DFT results

When the (010) surface of HgZn3STe3 [Amm2] (12.7 Å film) is calculated with r2SCAN+rVV10, the E_vac − E_VBM is 5.4 eV.
When strontium lanthanum aluminum oxide (SrLa2AlO) [P4/mmm, No. 123] is calculated with r²SCAN, the near-Fermi-level density of states (DOS, window half-width ≈ 0.4 eV) is 0.480 states/eV per atom.
We ran MACE-MPA-0+D3(BJ) (machine-learned potential) on a neutral vacancy on the oxygen sublattice (3-fold site) in barium titanium niobium oxide (BaTi2Nb2O6) [P4/mmm, No. 123] (33-atom cell, from the pure elements) and found that its formation energy E_f is 5.8 eV.
We ran r²SCAN on phosphorus incorporated on the sulfur sublattice (site 1 of 3) in wurtzite-stannite CCdTS (1 in 16) and found that its calculated largest energy gap near the Fermi level is 0.351 eV and its calculated E_gap (HOMO-LUMO) is 0.000 eV. In experiments on undoped Cu2CdSnS4 (tetragonal, I-42m), the band gap is 1.4 eV.
We ran PBEsol on manganese germanide (Mn5Ge3) [Im-3m, No. 229] and found that its near-Fermi-level density of states (DOS, window half-width ≈ 0.4 eV) is 0.981 states/eV per atom, its spin polarisation in the vicinity of the Fermi level is -27.58 %, its maximum atom-resolved spin moment is 2.130 μB, its magnetocrystalline anisotropy K per atom (K > 0 for an easy axis) is 0.000 meV atom⁻¹, its magnetocrystalline anisotropy energy per unit volume (positive values favor an easy axis) is 0.000 MJ/m³ and its orbital magnetic moment μL of the most magnetic species is 0.019 μB. In experiments on Mn5Ge3 (hexagonal D8_8 Mn5Si3-type, P63/mcm), the ordered moment is 2.6 μB (for Mn, magnetometry). In experiments on Mn5Ge3 (hexagonal Mn5Si3 (D8_8) type, P63/mcm), the magnetic anisotropy constant is 0.42 MJ/m³ (77 K, c-axis easy, torque).
We ran HISS on a free-standing 2D crystal of ordered InTe0.125S0.25Se0.625 [Pm, No. 6] (2 layers) (remark: doubtful) and found that its EA is 4.1 eV.
We ran PBEsol on scandium aluminum indium telluride (ScAlInTe4) [Imma, No. 74] and found that its near-Fermi-level density of states (DOS, window half-width ≈ 0.4 eV) is 0.367 states/eV per atom and its mixing enthalpy with respect to Imma ScIn2Te4 and Imma ScAl2Te4 is 8.244 meV atom⁻¹.
We ran optB88-vdW on Zn substituting for Ga in HfNiGa [P-62m] (1 in 9) and found that its near-Fermi-level density of states (DOS, window half-width ≈ 0.4 eV) is 0.445 states/eV per atom.
When sodium incorporated on the tantalum sublattice in B-tantala (1 in 8) is calculated with vdW-DF2, the net spin magnetisation per cell is 4 μB and the maximum atom-resolved spin moment is 1.268 μB.
We ran MACE-MPA-0 (machine-learned potential) on La6As2SbBi3 [C2/m, No. 12] and found that its volume per atom is 34 Å³ per atom.
When the (010) surface of intermetallic MnPt2Zn8 [Immm, No. 71] (10.5 Å film) is calculated with r²SCAN (remark: not the ground state), the specific surface energy is 0.9 J/m².
We ran r2SCAN+D3(BJ) on a free-standing 2D crystal of TeSe2 [C2, No. 5] (2 layers) and found that its EA is 3.8 eV.
When the (100) surface of intermetallic Ba2MgBi2 [Cmc21, No. 36] (5.0 Å film) is calculated with r²SCAN, the specific surface energy is 0.5 J/m².
We ran rMGGAC on a free-standing 2D crystal of brucite-type H2CoO2 (2 layers) (remark: doubtful: the run may have ended in a false, metastable or unconverged electronic or spin state) and found that its vacuum work function is 1.7 eV.
When ZnAgAu2Sc2Mg2 [P-4m2, No. 115] is calculated with r²SCAN, the lattice parameter a is 4.694 Å and the c-axis length is 6.611 Å.
We ran r²SCAN on intermetallic Ti6Ir7Al16 [Fm-3m, No. 225] and found that its formation energy is -0.8 eV atom⁻¹.
We ran HSE12s on the (010) surface of Fe3B [Pnma] (13.0 Å film) (remark: doubtful: it includes the strain energy of another functional's geometry) and found that its specific surface energy is 2.0 J/m².
When La3AuO6 [P2/m] is calculated with PBEsol (remark: doubtful: two programs disagree under PBEsol), the calculated bandgap is 1.8 eV.
When the (110) surface of Ti3Pd2 [P4/mmm] (4.0 Å film) is calculated with r²SCAN, the specific surface energy is 1.8 J/m².
When iron incorporated on the cobalt sublattice (site 3 of 3) in intermetallic RuCo6 [R-3m, No. 166] (4.17% Fe) is calculated with PBEsol, the near-Fermi-level density of states (DOS, window half-width ≈ 0.4 eV) is 1.259 states/eV per atom, the spin polarisation in the vicinity of the Fermi level is -39.44 %, the net spin magnetisation per cell is 36.82 μB and the maximum atom-resolved spin moment is 2.567 μB.
When the (110) surface of intermetallic AgCu4 [I4/mmm, No. 139] (5.6 Å film) is calculated with r²SCAN, the vacuum work function is 4.5 eV.
We ran HSE06 on a neutral nitrogen-on-carbon antisite defect (next to 5 Hf and 1 Ta) in TaHf4C3N2 [Cm, No. 8] (30-atom cell) and found that its near-Fermi-level density of states (DOS, window half-width ≈ 0.4 eV) is 0.213 states/eV per atom.
When germanium incorporated on the silicon sublattice (3-fold site) in hafnium nickel silicide (Hf2Ni2Si3) [P21/m, No. 11] (1 in 12) is calculated with HSE06, the near-Fermi-level density of states (DOS, window half-width ≈ 0.4 eV) is 0.269 states/eV per atom.
We ran HSE06 on Bi substituting for Te in Ag2CdSiSe2Te2 [Fmm2] (1 in 8) (remark: doubtful: it includes the strain energy of another functional's geometry) and found that its substitution energy E_sub is 1.6 eV.
We ran HSE06 on a neutral vacancy on the silver sublattice (site 1 of 2) in intermetallic AuAg4Al [Cmmm, No. 65] (36-atom cell, from the pure elements) (remark: doubtful: it includes the strain energy of another functional's geometry) and found that its formation energy E_f is 0.7 eV.
We ran PBEsol on palladium incorporated on the copper sublattice in infinite-layer CuCaO2 (1 in 8) and found that its near-Fermi-level density of states (DOS, window half-width ≈ 0.4 eV) is 0.282 states/eV per atom.
We ran optB86b-vdW on KIrS2 [R-3m] and found that its directionally averaged hole effective mass (harmonic mean) is 0.880 m_0.
When a sheet of Pt2STe3 [C2/m] (2 layers) is calculated with r2SCAN-L, the EA is 4.6 eV.
We ran HSE06 on the (10-10) surface of barium nickel germanide (BaNi2Ge) [P63/mmc, No. 194] (7.1 Å film) (remark: doubtful: it includes the strain energy of another functional's geometry) and found that its specific surface energy is 1.1 J/m².
When nitrogen incorporated on the carbon sublattice (site 1 of 3) in zirconium niobium carbide (Zr4NbC5) [R-3m, No. 166] (5% N) is calculated with r²SCAN, the near-Fermi-level density of states (DOS, window half-width ≈ 0.4 eV) is 0.213 states/eV per atom.
We ran PBEsol on aluminum incorporated on the silicon sublattice (site 7 of 7) in Sn3Ge2Si7 [P3m1, No. 156] (1 in 21) and found that its substitution energy E_sub is 0.5 eV.
When intermetallic Ni3CuAl2 [P4/mmm, No. 123] is calculated with LAK, the near-Fermi-level density of states (DOS, window half-width ≈ 0.4 eV) is 0.467 states/eV per atom.